CsSbSe2 (P21/c)
functional: B3LYP
lattice constant a: 8.752 Å
lattice constant b: 10.596 Å
lattice constant c: 7.529 Å
cell angle β: 99.18 degrees

W5B21 (P63/m)
functional: SCAN
lattice constant a: 8.930 Å
lattice constant c: 6.346 Å

tetragonal ADA (NH6AsO4)
functional: r²SCAN
lattice constant a: 7.583 Å
lattice constant c: 7.797 Å
experimental value: a = 7.7, c = 7.716 Å (tetragonal, paraelectric, 293 K)

CdSiP2 chalcopyrite
functional: r²SCAN
lattice constant a: 5.688 Å
lattice constant c: 10.481 Å
experimental value: a = 5.678, c = 10.431 Å (chalcopyrite, 298 K)

GdSi (Pnma)
functional: revPBE+D3
lattice constant a: 7.879 Å
lattice constant b: 3.791 Å
lattice constant c: 5.655 Å
experimental value: a = 7.973, b = 3.858, c = 5.753 Å (diffraction, on the paper's own axes)

paratellurite (TeO2)
functional: r2SCAN+D4
lattice constant a: 4.806 Å
lattice constant c: 7.646 Å
experimental value: a = 4.81, c = 7.613 Å (paratellurite, tetragonal)

Laves phase RbBi2
functional: AM05
lattice constant a: 9.532 Å
experimental value: a = 9.601 Å (C15 Cu2Mg type)

PbVO2(SeO3)F (Pbca)
functional: HSEsol
lattice constant a: 8.098 Å
lattice constant b: 12.865 Å
lattice constant c: 9.772 Å
experimental value: a = 8.147, b = 13.026, c = 9.812 Å (293 K, diffraction, on the paper's own axes)

Cs2In2(Te4O10)(TeO3)2 (P-1)
functional: BLYP
lattice constant a: 5.972 Å
lattice constant b: 8.207 Å
lattice constant c: 11.660 Å
cell angle α: 79.47 degrees
cell angle β: 89.65 degrees
cell angle γ: 71.82 degrees

double perovskite Ba2GdNbO6 (I4/m)
functional: HSE06+D3
lattice constant a: 5.919 Å
lattice constant c: 8.480 Å
experimental value: a = 5.994, c = 8.511 Å (tetragonal)

Cs3Nb2AsSe11 (Cc)
functional: r2SCAN+D4
lattice constant a: 15.359 Å
lattice constant b: 13.923 Å
lattice constant c: 10.282 Å
cell angle β: 98.14 degrees

B6P (R-3m)
functional: HSE06+D3
lattice constant a: 5.928 Å
lattice constant c: 11.698 Å
experimental value: a = 5.984, c = 11.85 Å (rhombohedral, hexagonal axes)

Cs2CuCl4 (Pnma)
functional: r2SCAN+U+rVV10
lattice constant a: 9.674 Å
lattice constant b: 7.489 Å
lattice constant c: 12.217 Å
experimental value: a = 9.77, b = 7.61, c = 12.41 Å (orthorhombic, single crystal, Pnma setting, x-ray diffraction, on the paper's own axes)

L12 PdAu3
functional: rVV10
lattice constant a: 4.144 Å

zircon-type TmPO4
functional: r2SCAN+rVV10
lattice constant a: 6.775 Å
lattice constant c: 5.940 Å
experimental value: a = 6.829, c = 5.98 Å (diffraction)

orthorhombic InVO4
functional: rVV10
lattice constant a: 5.823 Å
lattice constant b: 8.588 Å
lattice constant c: 6.720 Å
experimental value: a = 5.758, b = 8.53, c = 6.587 Å (powder X-ray diffraction, on the paper's own axes)

EuSe2 (I4/mcm)
functional: r2SCAN+D4
lattice constant a: 6.353 Å
lattice constant c: 7.654 Å
experimental value: a = 6.396, c = 7.859 Å (tetragonal, single crystal, 273 K, single-crystal X-ray diffraction)

marcasite-type OsP2 (Pnnm)
functional: HSE06
lattice constant a: 5.085 Å
lattice constant b: 5.890 Å
lattice constant c: 2.911 Å
experimental value: a = 5.101, b = 5.902, c = 2.918 Å (diffraction, on the paper's own axes)

B-type Sm2O3
functional: optB86b-vdW
lattice constant a: 14.205 Å
lattice constant b: 3.614 Å
lattice constant c: 8.856 Å
cell angle β: 99.84 degrees
experimental value: a = 14.16, b = 3.621, c = 8.84 Å (powder X-ray diffraction, on the paper's own axes)

alpha-Fe2O3
functional: r2SCANh
lattice constant a: 5.014 Å
lattice constant c: 13.732 Å
experimental value: a = 5.035 Å (hematite)

bromargyrite (AgBr)
functional: r2SCAN0
lattice constant a: 5.799 Å
experimental value: a = 5.774 Å (fcc)

NaI (Fm-3m)
functional: RPBE
lattice constant a: 6.704 Å
experimental value: a = 6.473 Å (fcc, 298 K)

antifluorite K2Te
functional: optB88-vdW
lattice constant a: 8.117 Å
experimental value: a = 8.152 Å (antifluorite)

CaZn2N2 (P-3m1)
functional: r2SCAN0
lattice constant a: 3.432 Å
lattice constant c: 5.949 Å
experimental value: a = 3.464, c = 6.01 Å (powder X-ray diffraction)